Calculations on YCa2S3 in P-3m1, no. 164 (uniaxial strain ∥ [0001]: -1.5%) with DFT (PBEsol) yield a mean density of states in a window of roughly ±0.2 eV centred on EF of 0.219 states/eV per atom, a strain energy of 1.444 meV atom⁻¹ and a σ_uniaxial (tensile > 0) of -1.409 GPa.
Calculations on LaFBrI in R3m, no. 160 with RPA@r²SCAN yield a ΔEf of -2.88 eV/atom.
Calculations on Ti2PbO5 in Pmmn, no. 59 (6 GPa) with DFT (PBEsol) yield an average volume per atom of 11.4 A^3/atom.
Calculations on GaInMn2 in P4/mmm, no. 123 (at the lattice parameters of Ti2InGa) with HISS yield a wavenumber of the lowest-lying optical phonon at the Brillouin zone centre (negative if imaginary) of 84.42 cm-1.
Experiment gives Nb3B2 (P4/mbm) a resistivity of 45 μΩ cm (300 K). Calculations on Nb3B2 in P4/mbm, no. 127 with DFT (PBEsol) yield a bulk resistivity at room temperature of 8.6 μΩ-cm.
Calculations on ZnWN2 in P63/mmc (-0.75% biaxial strain in the (10-10) plane) with MN12-SX yield a calculated smallest valence-to-conduction band gap at the same k-point of 2.416 eV.
With rMS-RPBEl, we obtain for HgLi2SiSe4 in I-42m, no. 121 an electron effective mass m* of 0.19 m_0.
Calculations on PtRh2 in P-3m1 (on the lattice of PtPd2) with HISS+SOC yield a mean density of states in a window of roughly ±0.2 eV centred on EF of 0.989 states/eV per atom and a Fermi-surface average of vF of 4.836 10⁵ m/s.
Calculations on Zn7S3Te4 in Imm2 (+4.5% shear strain between [001] and [100]) with DFT (PBEsol) (remark: without LO-TO splitting) yield a highest-frequency Γ mode without LO–TO splitting of 322 cm-1.
Calculations on Ca2Zn2GeSn in P-6m2, no. 187 with optB88-vdW yield an average volume per atom of 23.7 A^3/atom.
With r²SCAN+SOC, we obtain for V2MoTa3C6 in P4mm, no. 99 a ΔEf of -0.51 eV/atom.
Calculations on SrCu2O2 in I41/amd (+2% uniaxial strain along [001], other dimensions held) with DFT (PBEsol) (remark: without LO-TO splitting) yield a highest-frequency Γ mode without LO–TO splitting of 585 cm-1.
Calculations on GaGd3O in Pm-3m, no. 221 (uniaxial strain ∥ [001]: -1.2%) with HSE06 hybrid DFT (remark: not the ground state) yield a calculated band gap Eg of 0.00 eV.
Calculations on PdV2 in P4/nmm, no. 129 (2 GPa) with r²SCAN-L yield a mean density of states in a window of roughly ±0.2 eV centred on EF of 0.899 states/eV per atom.
With PET-OMat-S (machine-learned potential), we obtain for PdPtSi in P4/nmm, no. 129 an average volume per atom of 14.8 A^3/atom.
Calculations on Ti2LaGe4 in I4/mmm, no. 139 with DFT (PBEsol) yield a C33 of 195.9 GPa, a C44 of 41.74 GPa, an isotropic Poisson ratio (VRH) of 0.280, a longitudinal sound velocity vl (polycrystalline) of 5.058 km/s, an isotropic aggregate VS of 2.795 km/s and a Debye temperature from elastic wave velocities of 353.0 K.
Calculations on HfTiMnRu in P4mm with PET-OMat-S (machine-learned potential) yield a K0 of 177 GPa.
Calculations on 2H-SnS2 in P-3m1 (+1.6% uniaxial strain along [11-20]) with rev-vdW-DF2 yield an average volume per atom of 23.2 A^3/atom.
With LDA+U, we obtain for Cd2SrBaO2S2 in P3m1, no. 156 a one-third of the trace of the high-frequency dielectric tensor of 5.155, an isotropically averaged refractive index n(λ → ∞) of 2.271 and a Δn (ne − no) of -0.198.
With r2SCAN meta-GGA, we obtain for Mn4CaSrP4 in Cmmm, no. 65 (remark: doubtful: it relaxed to a cell whose proportions differ from the given one's by over 8%) a K0 of 86 GPa.
With DFT (PBEsol), we obtain for In7P2As4Sb in R3m, no. 160 a C44 of 23.02 GPa, an isotropic Poisson ratio (VRH) of 0.300, an empirically estimated Vickers hardness of 3.881 GPa, a longitudinal sound velocity vl (polycrystalline) of 4.080 km/s, an isotropic aggregate VS of 2.181 km/s and a Debye temperature from elastic wave velocities of 238.1 K.
With r²SCAN+rVV10, we obtain for beta-diarsenic tritelluride ((0001) in-plane biaxial strain of -1.6%) a strain energy of 4.514 meV atom⁻¹ and a mean in-plane stress (negative in compression) of -1.610 GPa.
Calculations on Au5Mo in Cmmm, no. 65 with r²SCAN-L (remark: not the ground state) yield a total magnetic moment per atom of 0.48 μB/atom.
In experiments on unstrained Ni (Fm-3m), the saturation moment per atom is 0.616 μB. Calculations on hcp Ni in P63/mmc (+3% shear strain between [1-100] and [11-20]) with MGGAC yield a total magnetic moment per atom of 0.70 μB/atom.
Calculations on SnZnCu2SeTe3 in Cm, no. 8 ((001) in-plane biaxial strain of +2%) with DFT (PBEsol) (remark: without LO-TO splitting) yield a highest-frequency Γ mode without LO–TO splitting of 196 cm-1.
Calculations on Sb2OSe2 in C2/m, no. 12 with HLE16 yield a one-third of the trace of the high-frequency dielectric tensor of 8.568 and an isotropically averaged refractive index n(λ → ∞) of 2.927.
With LAK, we obtain for Al2CdGeN4 in I-42m, no. 121 (at the lattice parameters of ZnAl2GeN4) a calculated smallest valence-to-conduction band gap at the same k-point of 3.440 eV.
Calculations on ZrSrSO6 in P312, no. 149 with r²SCAN+D3(BJ)-ATM yield a wavenumber of the lowest-lying optical phonon at the Brillouin zone centre (negative if imaginary) of 43.36 cm-1, a one-third of the trace of the high-frequency dielectric tensor of 3.484, an isotropically averaged refractive index n(λ → ∞) of 1.867 and a Δn (ne − no) of -0.235.
Calculations on MoW3Se8 in P-6m2, no. 187 ((0001) in-plane biaxial strain of +1.2%) with GFN1-xTB (tight binding) (remark: doubtful: it relaxed to a cell whose proportions differ from the given one's by over 8%; without LO-TO splitting) yield a highest-frequency Γ mode without LO–TO splitting of 304 cm-1.
In the lab, MgBr2 (P-3m1) shows a band gap of 8.2 eV. Calculations on magnesium dibromide in R-3m, no. 166 with DSH yield a calculated smallest valence-to-conduction band gap at the same k-point of 7.232 eV.
Calculations on wolframite-type nickel(II) molybdate in P2/c, no. 13 ((010) in-plane biaxial strain of -1%) with PBEsol+DMFT (remark: not the ground state) yield a largest screened d-shell local moment in the paramagnetic phase of 1.833 Bohr magnetons and a max. d-shell μ_inst of 1.884 Bohr magnetons.
Calculations on Ba2SeS2 in C2/m, no. 12 with RPA@r²SCAN (remark: doubtful: it includes the strain energy of another functional's geometry) yield an E_mix (ref. Ba2Se3 and Ba2S3, both P-1) of -45.49 meV atom⁻¹.